Computed values

With DFT (LDA), we obtain for the neutral aluminum vacancy (V_Al) in tetragonal LiAlSe2 (No. 122) (32-atom cell, from the pure elements) (remark: doubtful: it includes the strain energy of another functional's geometry) a ΔEf of 5.15 eV.
With DFT-r2SCAN, we obtain for a neutral zinc antisite on the cadmium site (Zn_Cd) in orthorhombic CdHgZn2Te4 (No. 25) (32-atom cell, from the pure elements) a ΔEf of 0.02 eV.
With r²SCAN+SOC, we obtain for RhPt3 (I4/mmm) (remark: doubtful: it includes the strain energy of another functional's geometry) a formation energy of -0.02 eV/atom.
Calculations on tantalum-site sodium (Na_Ta) (site 2 of 2) in 6R-TaS2 (1 in 8) with r²SCAN+rVV10 yield a unit cell dimension a of 3.394 angstrom, a lattice parameter c of 35.57 angstrom, a mean dopant-site bond length (CN = 6) of 2.628 angstrom and a change in cell volume per atom of 1.890 %.
With PET-MAD-S 1.6 (machine-learned potential), we obtain for a neutral antimony antisite on the palladium site (Sb_Pd) (site 1 of 3) in tetragonal Sr2Pd4As3Sb (No. 115) (30-atom cell, from the pure elements) a ΔEf of 1.69 eV.
Calculations on the (110) facet of tetragonal Pt3Ni5 (No. 123) (5.6 Å film) with DFT-PBEsol yield a magnetization M of 0.60 μ_B/atom.
With DFT-PBEsol, we obtain for rhombohedral LuGaB2O6 (No. 148) an elastic tensor component C13 of 112.8 GPa, an elastic tensor component C33 of 216.9 GPa, an elastic tensor component C44 of 77.21 GPa and a Voigt-Reuss-Hill Poisson ratio ν_VRH of 0.298.
Calculations on trigonal TiWCN (No. 143) with DFT-r2SCAN yield an electronic DOS in a window of about ±0.4 eV centered on the Fermi energy of 0.331 states/eV per atom.
With DFT-r2SCAN, we obtain for Sc4PdGa3 (Pmm2) an electronic DOS in a window of about ±0.4 eV centered on the Fermi energy of 0.694 states/eV per atom.
Calculations on the (100) facet of orthorhombic LaSe2 (No. 71) (4.3 Å film) with DFT-HSE06 yield an EA of 2.99 eV.
Calculations on boron-site phosphorus (P_B) in β-WB (No. 63) (12.5% P) with DFT-HSE06 yield an electronic DOS in a window of about ±0.4 eV centered on the Fermi energy of 0.290 states/eV per atom.
With DFT (LDA), we obtain for rhombohedral Mn2SSe2 (No. 166) a magnetization M of 1.23 μ_B/atom.
Calculations on the neutral bismuth vacancy (V_Bi) in rhombohedral Ge2BiGaTe5 (No. 160) (36-atom cell) with vdW-DF (remark: doubtful) yield an electronic DOS in a window of about ±0.4 eV centered on the Fermi energy of 0.448 states/eV per atom.
With WC, we obtain for hexagonal FeGe a magnetization M of 0.63 μ_B/atom. Measurements on FeGe (cubic B20, P213) find a saturation moment per atom of 0.5 μB.
Calculations on the neutral molybdenum vacancy (V_Mo) (site 3 of 3) in orthorhombic Mo3Rh5 (No. 38) (32-atom cell) with DFT-r2SCAN yield an avg. 1NN radial relaxation around the defect (+ outward, − inward) of -0.022 angstrom and a maximum atomic displacement in the host lattice of 0.126 angstrom.
With DFT (LDA), we obtain for Bi substituting for Se (next to 1 Pt and 2 Sn) in VSn2PtSe8 (P2/m) (1 in 16) (remark: doubtful: it includes the strain energy of another functional's geometry) an energy of substitution of 0.90 eV.
Calculations on the (100) facet of tetragonal Y2ScIn2 (No. 127) (11.7 Å film) with DFT-PBEsol yield an electronic DOS in a window of about ±0.2 eV centered on the Fermi energy of 1.200 states/eV per atom.
Calculations on the (110) surface of ZnO2 (Pa-3) (8.6 Å film) with DFT-HSE06 yield a theoretical band gap Eg of 3.15 eV. When ZnO2 (Pa-3) is measured, the band gap is 4.5 eV (nanostructure, optical measurement).
Calculations on tetragonal Ti5CN4 (No. 139) with DFT-HSE06 (remark: doubtful: it includes the strain energy of another functional's geometry) yield a formation energy of -1.70 eV/atom.
With HISS, we obtain for the (010) facet of orthorhombic Ca2SnTe3 (No. 71) (9.5 Å film) an E_vac − E_VBM of 4.94 eV.
With DFT-PBEsol, we obtain for the (11-20) facet of trigonal BaSc2S3 (No. 164) (3.8 Å film) a surface energy per unit area of 0.75 J m-2.
Calculations on the neutral platinum vacancy (V_Pt) (12-fold site) in tetragonal Pt5InBi (No. 123) (28-atom cell) with DFT-r2SCAN yield an avg. 1NN radial relaxation around the defect (+ outward, − inward) of -0.049 angstrom and a maximum atomic displacement in the host lattice of 0.089 angstrom.
With DFT-PBEsol, we obtain for the (11-20) facet of hexagonal NaBeP (No. 187) (14.6 Å film) a surface energy per unit area of 1.02 J m-2.
Calculations on the neutral nitrogen vacancy (V_N) (site 1 of 2) in monoclinic Al5N4As (No. 8) (30-atom cell) with mBEEF yield an electronic DOS in a window of about ±0.4 eV centered on the Fermi energy of 0.084 states/eV per atom.